PBE predicts that FeRu (space group Pm3̄m) has an average volume per atom of 13.0 Å^3/atom.
MACE-MPA-0+D3(BJ) (machine-learned potential) gives Pb₂GeSiO₈ (space group I4̄) a formation energy from the elements of -1.67 eV per atom.
PET-OMat-S (machine-learned potential) gives the (010) surface of TaNbAsP (space group Imm2) (6.8 Å film) a surface formation energy of 2.32 J/m2.
HSE06@PBE predicts that the (110) surface of rutile-type SiO₂ (8.9 Å film) has a computed E_gap of 5.54 eV. As measured, bulk SiO2 (P42/mnm) has an optical gap of 8.75 eV (single crystal, 290 K, optical absorption threshold).
PBE gives Hf₂AgN₃ (space group R3̄m) an electron band mass of 0.44 m_e.
PET-MAD-S 1.6 (machine-learned potential) gives Ru2Ir2CuAl3 (space group I-4m2) a bulk elastic modulus of 216 GPa.
PBE predicts that a (110) slab of Li (about 10 Å thick) has a density of states within about 0.2 eV of the Fermi energy of 0.514 states/eV per atom.
PBEsol predicts that the (110) surface of tetrataenite (FeNi) (8.7 Å film) has a vacuum work function of 4.70 eV.
PBE+D3(BJ) gives a neutral missing tellurium atom (next to 3 Ti) in TaTiTe₄ (space group P3̄m1) (24-atom cell) a density of states within about 0.4 eV of the Fermi energy of 0.696 states/eV per atom.
PBE predicts that the (0001) surface of β-Ge₃N₄ (space group P6₃/m) (6.2 Å film) (remark: doubtful: it includes the strain energy of another functional's geometry) has a surface formation energy of 1.85 J/m2.
rev-vdW-DF2 predicts that an isolated sheet of WSTe (space group P3̄m1) (2 layers) has an EA of 4.87 eV.
PW91 predicts that the (001) surface of orthorhombic SnTi₃ (9.5 Å film) has a computed E_gap of 0.00 eV.